Computed values

| crystal | symmetry | method | remark | result | measured |
|---|---|---|---|---|---|
| Fe3Zn3B | Pm | r²SCAN | - | largest atomic moment 2.43 μB; magnetisation 0.91 T; size of the spin polarisation at Fermi level 27 % | - |
| CsRb3V4F12 | P63/mmc | r2SCAN+U | - | largest atomic moment 2.28 μB; magnetisation 0.00 T; lead of parallel spins over the best other order -46 meV per magnetic atom | - |
| YMnFeO4 | P21/c | r²SCAN | - | largest atomic moment 3.81 μB; magnetisation 0.00 T; lead of parallel spins over the best other order -216 meV per magnetic atom | - |
| Cs7Sc15S18 | R-3 | r2SCAN+rVV10 | the magnetic order is undecided | largest atomic moment 0.03 μB; magnetisation 0.01 T | - |
| Mg2NiO3 | P4/mmm | HSE06 | - | largest atomic moment 1.68 μB; magnetisation 0.00 T; lead of parallel spins over the best other order -89 meV per magnetic atom | - |
| Na2RuNbO6 | Imma | r²SCAN | - | largest atomic moment 1.50 μB; magnetisation 0.00 T; lead of parallel spins over the best other order -33 meV per magnetic atom | - |
| FeIr4Ga3 | R3 | r²SCAN | - | largest atomic moment 3.37 μB; magnetisation 0.46 T; size of the spin polarisation at Fermi level 11 %; lead of parallel spins over the best other order 42 meV per magnetic atom | - |
| Ni2SiO4 | Pnma | r2SCAN+U+rVV10 | - | largest atomic moment 1.72 μB; magnetisation 0.00 T; lead of parallel spins over the best other order -5 meV per magnetic atom | ordered moment 2.03 μB (for Ni, 2 K, neutron powder diffraction) |